Calculated properties

NaLiRaSnSe4 (space group I-4, No. 82), +3.6% uniaxial strain along [001], other dimensions held by DFT-PBEsol → computed band-gap energy 1.8 eV
KNaIn2Si2 (space group P4mm) by r2SCAN+SOC → computed band-gap energy 0.0 eV
TiPt3S6Te2 (space group P3m1, No. 156) by r2SCAN+D3(BJ) → computed band-gap energy 0.0 eV
Sc6SiGeC2 (space group Fm-3m) by DFT-HSE06 → computed band-gap energy 0.0 eV
Si2CGe (space group Pmm2, No. 25), -0.75% uniaxial strain along [010] by vdW-DF → computed band-gap energy 0.0 eV
MgCd5S2Te4 (space group P3m1, No. 156), at 3 GPa by HISS → computed band-gap energy 1.5 eV
Si3Ge7 (space group R3m, No. 160) by DFT-HSE06 → computed band-gap energy 0.9 eV
LaScCuSi2 (space group I-4m2, No. 119) by r2SCAN-L → computed band-gap energy 0.0 eV
LiAg2SbS4 (space group I-4), -1% uniaxial strain along [110] by DD-r2SCANH → computed band-gap energy 2.3 eV
Sr2Cu2ZnO2S2 (space group I4/mmm, No. 139) by OFR2 → computed band-gap energy 0.8 eV [lab value: band gap 2.5 eV]
Sr4TeSe3 (space group Pmmm) by DFT-HSE06 → computed band-gap energy 2.8 eV
FeInAl2 (space group I4/mmm, No. 139) by DFT-PBEsol → computed band-gap energy 0.0 eV
Ba2SrMn2O8 (space group R-3m), -0.75% biaxial strain in the (0001) plane by r2SCAN+rVV10 → computed band-gap energy 1.7 eV
Na2AgCl3 (space group I4/mmm) by DFT-r2SCAN → computed band-gap energy 2.6 eV
HfTiNi2Ge2 (space group R3m, No. 160) by DFT-HSE06 → computed band-gap energy 0.8 eV
trimanganese silicide (Mn3Si) (space group P4/mmm, No. 123) by r2SCAN+SOC → computed band-gap energy 0.0 eV [lab value: Mn3Si (Fm-3m): band gap 0 eV (metallic, no gap)]
TiV2O4 (space group Imma, No. 74) by optPBE-vdW (remark: doubtful: the gap is so narrow that the bands may be crossed or inverted) → computed band-gap energy 0.1 eV
LuGeS (space group P4/nmm) by HSEsol → computed band-gap energy 0.0 eV
Zr4PdAg (space group I422, No. 97) by DFT-r2SCAN → computed band-gap energy 0.0 eV
Na2N2C2SO (space group Pm, No. 6) by rVV10 → computed band-gap energy 3.5 eV
Ti4SiC2Sb (space group P-6m2, No. 187) by PBEsol+DMFT → computed band-gap energy 0.0 eV
Cd3Hg3Se2S4 (space group Cm) by DFT-PBEsol (remark: doubtful: the gap is so narrow that the bands may be crossed or inverted) → computed band-gap energy 0.1 eV
HgAt2 (space group P42/nmc, No. 137) by RS-DDH → computed band-gap energy 1.3 eV
Na2SnTeO6 (space group R3, No. 146) by DD-RSH-CAM → computed band-gap energy 6.6 eV